First-principles data

Formula & Symmetry & Case & experiment & Method & Remark & Result \\
\hline
RhRuLaP2 & I-4m2, tetragonal & - & - & hybrid DFT (HSE06) & - & K$_0$ 134 GPa \\
BiInS$_3$ & P2$_1$/m & +0.8% biaxial strain in the (010) plane & - & DFT (r2SCAN) & - & length of lattice vector a 6.659 angstrom; b lattice parameter 3.883 angstrom; ρ$_{calc}$ 5.334 g cm⁻³; mean nearest-neighbour distance 2.647 angstrom; shortest bond length from In to its first coordination sphere 2.618 angstrom; longest In bond length in the first coordination shell 2.697 angstrom \\
Nb$_2$PtPd & P4/mmm & - & - & optB88-vdW & - & formation energy per atom -0.49 eV per atom \\
Bi$_3$AlSe$_6$ & R3m & - & - & DFT (LDA) & - & mean atomic volume 25.4 Å3/atom \\
LuAl2Si2 & P-3m1 & - & - & DFT (r2SCAN) & - & length of lattice vector a 4.163 angstrom; cell parameter along the c axis 6.399 angstrom; ρ$_{calc}$ 4.929 g cm⁻³; mean nearest-neighbour distance 2.569 angstrom; shortest bond length from Si to its first coordination sphere 2.486 angstrom; longest Si bond length in the first coordination shell 2.517 angstrom \\
ordered Mo$_{0.25}$W$_{0.75}$O$_3$ & Pm & - & - & hybrid DFT (HSE06) & - & mean nearest-neighbour (NN) distance of tungsten for a coordination number of 6 1.929 angstrom; mean nearest-neighbour (NN) distance of molybdenum for a coordination number of 6 1.927 angstrom \\
WRuN$_2$ & P3m1 & - & - & PBEsol+DMFT & - & highest long-lived on-site d-electron moment in the paramagnetic (PM) phase 0.105 Bohr magnetons; max. instantaneous d moment 1.570 Bohr magnetons; mass enhancement factor 1.080 \\
TiTaPtAl$_5$ & Pmm2 & - & - & hybrid DFT (HSE06) & - & formation energy per atom -0.55 eV per atom \\
MgTa2O6 & P42/mnm & +3% biaxial strain in the (001) plane & unstrained MgTa2O6 (P42/mnm): refractive index = 2.07 (in the basal plane, direct focusing in a polarizing microscope) & DFT (r2SCAN) & - & lowest optical phonon frequency at Γ (imaginary shown as negative) -33.22 cm-1; mean high-frequency relative permittivity 4.643; mean long-wavelength refractive index 2.155; birefringence (n$_e$ − n$_o$) 0.082 \\
beta-HgS & F-43m & - & HgS (F-43m): optical gap = 0.54 eV (film, absorption edge from transmission and reflection) & hybrid DFT (HSE06) & - & calculated bandgap 0.46 eV \\
Cl1 Lu1 O4 Sb2 & P4/mmm & ε_biax = +2.4% in the (100) plane & - & DFT (r2SCAN) & - & mean atomic volume 15.8 Å3/atom \\
alpha-CF$_4$ & C2/c & at 4 GPa & - & rVV10 & without LO-TO splitting & highest Γ-point phonon frequency 1228 cm-1 \\
TaMo2CrO6 & R3 & - & - & DFT-PBEsol & doubtful & elastic stiffness coefficient c$_{13}$ 199.8 GPa; elastic stiffness coefficient c$_{33}$ 516.7 GPa; elastic stiffness coefficient c$_{44}$ 180.1 GPa; largest single-site spin moment (m$_{max}$) 1.264 Bohr magnetons; Poisson's ratio from the Hill-averaged bulk and shear moduli 0.333; longitudinal wave speed c$_L$ in a polycrystal 6.404 km s⁻¹ \\
HfV$_3$P$_2$ & I4mm & +0.75% biaxial strain in the (110) plane & - & DFT-PBEsol & without LO-TO splitting & highest Γ-point phonon frequency 414 cm-1 \\
SrPb$_5$Te$_6$ & C2/m & - & - & RS-DDH & - & calculated direct band gap 1.389 eV \\
ordered Ga$_{1.5}$Al$_{0.5}$PBi & R3m & - & - & PET-OMat-S (machine-learned potential) & - & polycrystalline shear modulus in the Voigt-Reuss-Hill approximation 23.09 GPa; Hill Young's modulus E$_H$ 59.68 GPa; elastic stiffness coefficient c$_{11}$ 75.62 GPa; elastic stiffness coefficient c$_{12}$ 30.26 GPa; elastic stiffness coefficient c$_{13}$ 32.32 GPa; elastic stiffness coefficient c$_{33}$ 92.24 GPa \\